DFT results

At the LDA level, Cs$_2$YScTe$_4$ [P-3m1] (remark: doubtful: it includes the strain energy of another functional's geometry) shows an energy of formation of -1.33 eV per atom. According to LDA, Fe4RhGa5 [P4/mmm] has an energy of formation of -0.29 eV per atom. At the MACE-MPA-0 (machine-learned potential) level, Hf2FeGe [Cmcm] shows an energy of formation of -0.48 eV per atom. At the r2SCAN level, Hf3TiP4 [P-6m2] (P-6m2 order with 50% unlike pairs) shows an energy of formation of -1.41 eV per atom. At the r2SCAN+rVV10 level, Be$_2$Zn$_3$S$_3$Te$_2$ [R3m] shows an energy of formation of -0.71 eV per atom. At the r2SCAN level, CoPt3Cu4 [C2/m] shows an energy of formation of -0.11 eV per atom. At the PBEsol level, CoNi2In [I-4m2] shows an energy of formation of 0.05 eV per atom. According to MACE-MPA-0 (machine-learned potential), 2H-TaS$_2$ (remark: doubtful: it includes the strain energy of another functional's geometry) has an energy of formation of -1.05 eV per atom. Measurements on it find a formation enthalpy of -354 kJ/mol (powder, Kubaschewski's thermochemical tables). At the r2SCAN+D3(BJ)-ATM level, W$_2$S$_3$Se [R3m] (R3m-ordered, unlike-pair fraction 20%) shows an energy of formation of -0.89 eV per atom. According to rSCAN, NaAlW$_2$O$_8$ [P-3m1] (remark: doubtful: it includes the strain energy of another functional's geometry) has an energy of formation of -2.53 eV per atom. At the PBEsol level, MnNi$_8$Pt$_2$Pd [Amm2] shows an energy of formation of -0.07 eV per atom. According to r2SCAN, Al3Se2S [C2/c] has an energy of formation of -0.46 eV per atom.